MnIrF<sub>6</sub> (manganese iridium fluoride) (R-3); DFT-r2SCAN; largest atomic moment 3.83 μB; lead of parallel spins over the best other order 29.4 meV per magnetic atom
Fe2NCl (Pna21); r2SCAN+rVV10; largest atomic moment 2.90 μB; magnetisation 0.00 T; lead of parallel spins over the best other order -395 meV per magnetic atom
CeNiP (cerium nickel phosphide) (P6<sub>3</sub>/mmc); DFT-r2SCAN; largest atomic moment 0.88 μB; magnetisation 0.22 T; size of the spin polarisation at Fermi level 65 %
InVCl<sub>3</sub> (indium vanadium chloride) (R-3); r2SCAN+U+rVV10; largest atomic moment 2.47 μB; magnetisation 0.00 T; lead of parallel spins over the best other order -12 meV per magnetic atom
SrCr<sub>2</sub>As<sub>2</sub> (strontium chromium arsenide) (I4/mmm); DFT-PBE; largest atomic moment 2.49 μB; magnetisation 0.00 T; size of the spin polarisation at Fermi level 0.0 %; lead of parallel spins over the best other order -138 meV per magnetic atom; vs expt.: ordered moment = 1.9 μB (for Cr, give or take 0.1, at 12 K, by neutron diffraction, on a polycrystal)
MnMo<sub>2</sub>O<sub>4</sub> (manganese molybdenum oxide) (P2/m); r2SCAN+U; largest atomic moment 4.15 μB; magnetisation 0.00 T; lead of parallel spins over the best other order -176 meV per magnetic atom
CsYCoO<sub>4</sub> (cesium yttrium cobalt oxide) (R-3); r2SCAN+U; largest atomic moment 2.94 μB; magnetisation 0.00 T; lead of parallel spins over the best other order -23.6 meV per magnetic atom
α-Gd<sub>2</sub>S<sub>3</sub>; DFT-PBE; largest atomic moment 6.91 μB; lead of parallel spins over the best other order -5 meV per magnetic atom
magnesium manganese tungsten oxide (Mg₂MnWO₆) (P2₁/c); r2SCAN+U; largest atomic moment 4.06 μB; magnetisation 0.00 T; lead of parallel spins over the best other order -4 meV per magnetic atom
BeFeF4 (I41/amd); DFT-r2SCAN; largest atomic moment 3.54 μB; magnetisation 0.00 T; lead of parallel spins over the best other order -13 meV per magnetic atom
MnV<sub>2</sub>O<sub>5</sub> (manganese vanadium oxide) (Cmcm); r2SCAN+U; largest atomic moment 4.10 μB; magnetisation 0.00 T; lead of parallel spins over the best other order -7 meV per magnetic atom
FeSbO4 (Cmm2); r2SCAN+U (remark: the magnetic order is undecided); largest atomic moment 4.02 μB; magnetisation 0.29 T; lead of parallel spins over the best other order -65 meV per magnetic atom